Calculated properties

D022 NbPd3 (I4/mmm), (110) biaxial strain, ε = -1.5% | r2SCAN-L | average volume per atom: 15.3 Å³/atom [expt.: unstrained NbPd3 (I4/mmm): volume 14.90 Å³/atom (diffraction)]